Simulation summary

Rh3Zn5 (Cmmm) was studied in r2SCAN+rVV10, where its cell volume per atom equals 13 Å³/atom.
FeV2Se4 (C2/m) was studied in r2SCAN, where its max. atomic moment equals 3.50 μB, its magnetisation μ_0M equals 0.00 T, its unsigned degree of spin polarisation at E_F equals 0.0 % and its energy by which FM order is favored over the best competing order equals -9 meV per magnetic atom.
Within PBE, orthorhombic Ba3ClF5 (Amm2) is found to have an E_f of -3.6 eV atom⁻¹.
Within r2SCAN+U, with Eu³⁺ and U = 5 eV, monoclinic B3EuO6 (C2/c) (U: 5, valence: 3) is found to have a position of the highest occupied 4f level (r2SCAN+U) of -4.0 eV and a r2SCAN+U energy of the lowest unoccupied 4f state of 1.6 eV.
Measurements on O2Ti (phase not stated) find a cohesive energy of 435 kcal/mol. Measurements on O2Ti (rutile, P42/mnm) find a density of 4.25 g/cm³ (synthetic). cotunnite-type O2Ti was studied in r2SCAN, where its density ρ equals 5.18 g/cm3, its energy above the lowest-energy combination of other phases equals 266 meV atom⁻¹ and its E_coh per atom equals 6.52 eV atom⁻¹.
rhombohedral Ba3Ho4O9 (R3) was studied in HSE06, where its E_f equals -3.3 eV atom⁻¹.
Experimentally, SrNiO2 (Cmcm) has a volume of 14.34 Å³/atom (diffraction). Within r2SCAN+U, SrNiO2 (Cmcm) is found to have a cell volume per atom of 14 Å³/atom.
tetragonal LiPS4Zn (I-4) was studied in r2SCANh, where its E_f equals -0.8 eV atom⁻¹.